Simulation summary

Ni5Au2 (space group C2/m, monoclinic), (001) biaxial strain, ε = -2%; DFT (PBE); atomic volume: 13 Å³/atom
AlPN2 (space group Pmma, orthorhombic); DFT-LDA (remark: doubtful: it includes the strain energy of another functional's geometry); formation energy per atom: -0.4 eV per atom
ordered In0.5Ga0.5Se (space group P-6m2, hexagonal); vdW-DF-cx; lowest ω_opt(Γ) (< 0 if imaginary): -25.79 1/cm
Hf6AlBSb (space group P-6); DFT (PBE); formation energy per atom: -0.4 eV per atom
Sc2InAl2N5 (space group R-3m, rhombohedral), (11-20)-plane biaxial strain: -3.6%, cell clamped out of plane; DFT (PBE); orientationally averaged effective hole mass (harmonic average): 0.634 m_e; elastic strain energy: 49.37 meV/atom; direction-averaged in-plane stress σip (positive for tension): -22.23 GPa
Ru2NiSi6 (space group Immm); optB88-vdW; formation energy per atom: -0.3 eV per atom
δ-HfN; DFT-LDA; atomic volume: 11 Å³/atom; vs observed: volume 11.53 Å³/atom (diffraction)
MnSe2O6 (space group P2_1/c, monoclinic); LAK; magnetization M: 0.3 Bohr magnetons per atom
CoAgAl (space group P3m1); DFT (PBEsol); magnetization M: 0.3 Bohr magnetons per atom
cubic GaN, (001) biaxial strain, ε = +1.5%; DFT-LDA; calculated VBM–CBM gap: 1.4 eV; vs observed: unstrained GaN (zincblende, F-43m): band gap 3.3 eV (0 K, direct)
fluorite-type BaBr2 (space group Fm-3m); DFT (PBE) (remark: without LO-TO splitting); highest phonon wavenumber at q = 0 (without LO–TO splitting): 98 1/cm
As2Te3, sheet, -0.75% uniaxial strain along a shortest lattice vector; DFT (PBEsol); elastic strain energy: 0.560 meV/atom; uniaxial stress as force per unit width (positive for tension): -0.500 N/m
Nb4AlN5 (space group C2/m), -3% biaxial strain in the (100) plane; DFT (r2SCAN); atomic volume: 10 Å³/atom
Pb2ZrTiO6 (space group R3m, rhombohedral); PET-OMat-S (machine-learned potential); atomic volume: 14 Å³/atom
Cs2Na2Sb2O5 (space group Cm); DFT (PBE); distance from oxygen to the closest atom in its first coordination shell: 1.931 Å; first-shell O bond distance (max.): 2.104 Å
CsOs2S6 (space group Fd-3m, cubic); PET-OMat-S (machine-learned potential); lowest ω_opt(Γ) (< 0 if imaginary): -116.1 1/cm
Ca3Ga (space group Fm-3m, cubic); DFT (PBEsol); N(E) within ~0.2 eV of EF: 0.716 states/eV per atom; mean Fermi velocity ⟨vF⟩: 3.769 10⁵ m/s; shear modulus (VRH average): 12.91 GPa; Young's modulus (Voigt–Reuss–Hill average): 33.21 GPa; elastic tensor component C11: 34.04 GPa; elastic tensor component C12: 21.78 GPa
SnPtS2Se2, sheet, +2.4% biaxial strain in its plane; RPBE (remark: doubtful); ionisation energy: 6.0 eV
LiGaC (space group F-43m, cubic); WC; calculated VBM–CBM gap: 0.9 eV
Sn3Si3C4Ge2 (space group Cm, monoclinic), (001) biaxial strain, ε = +2%; DFT (PBEsol); unit cell dimension a: 13.82 Å; unit cell dimension b: 3.548 Å; length of lattice vector c: 8.425 Å; mass per unit volume: 5.324 g/cm3; nearest-neighbor distance averaged over all atoms: 2.061 Å; distance from germanium to the closest atom in its first coordination shell: 2.308 Å
CeO (space group Fm-3m, cubic), (111) biaxial strain, ε = -1.5%; DFT (PBEsol); unit cell dimension a: 4.891 Å; mass per unit volume: 8.868 g/cm3; nearest-neighbor distance averaged over all atoms: 2.446 Å; distance from oxygen to the closest atom in its first coordination shell: 2.446 Å; first-shell O bond distance (max.): 2.446 Å; (111) out-of-plane strain: 1.580 %; vs observed: unstrained CeO (Fm-3m): a = 5.089 Å (powder), density 7.9 g/cm³
TlPbI3 (space group Pm-3m, cubic); LDA (VWN); electron effective mass m*: 0.14 m_e
NaYGe2O6 (space group P4/mmm, tetragonal), at 4 GPa; DFT (PBEsol); unit cell dimension a: 3.700 Å; length of lattice vector c: 7.491 Å; mass per unit volume: 5.720 g/cm3; nearest-neighbor distance averaged over all atoms: 1.996 Å; distance from sodium to the closest atom in its first coordination shell: 2.616 Å; first-shell Na bond distance (max.): 2.782 Å
Ti2WMoS8 (space group P3m1, trigonal); PBE+D3(BJ); atomic volume: 18 Å³/atom